Calculated properties

Q: What does HSE06@PBE give for MgZn5O6 (Cm) (-0.8% biaxial strain in the (001) plane)?
A: The computed band gap is 2.82 eV.

Task: estimate the DFT (LDA) result for MoWZr2S8 (P3m1) (remark: doubtful).
Answer: D(E) averaged from about 0.4 eV below to about 0.4 eV above EF 0.158 states/eV per atom

Q: What does SevenNet-0 (machine-learned potential) give for KYF4 (R-3m) (+3% shear strain between [0001] and [1-100]) (remark: without LO-TO splitting)?
A: The top zone-centre optical mode is 427 cm⁻¹.

Q: What does DFT-PBEsol give for Co6HfGe6 (P6/mmm) (uniaxial strain ε = +1% along [11-20])?
A: The average transverse strain is -0.215 %.

Q: What does DFT-PBE give for B2 rhodium aluminide?
A: The cell volume per atom is 13.5 Å3/atom.

Task: estimate the rVV10 result for orthorhombic FeSe (Cmme).
Answer: lattice parameter a 5.217 Å, b 5.290 Å, unit-cell edge length c 5.619 Å, density ρ 5.774 g/cm³, avg. NN distance rNN 2.378 Å and shortest Fe–X distance (X in the first shell) 2.378 Å
Experiment gives it a = 5.309, b = 5.331, c = 5.487 Å (50 K, neutron powder diffraction, on the paper's own axes). Experiment gives FeSe (P4/nmm) a density of 6.7 g/cm³ (300 K).

Task: estimate the DFT-PBEsol result for a sheet of HfS3 (+0.8% biaxial strain in its plane).
Answer: ionization potential 5.93 eV

Q: What does DFT-PBE give for wurtzite cadmium telluride (P6_3mc)?
A: The lattice parameter a is 4.658 Å, the unit-cell edge length c is 7.639 Å, the density ρ is 5.552 g/cm³, the avg. NN distance rNN is 2.855 Å, the shortest Te–X distance (X in the first shell) is 2.855 Å and the longest Te bond length in the first coordination shell is 2.861 Å.
Measurements on it find a = 4.57, c = 7.47 Å and a density of 5.9 g/cm³ (wurtzite, 300 K).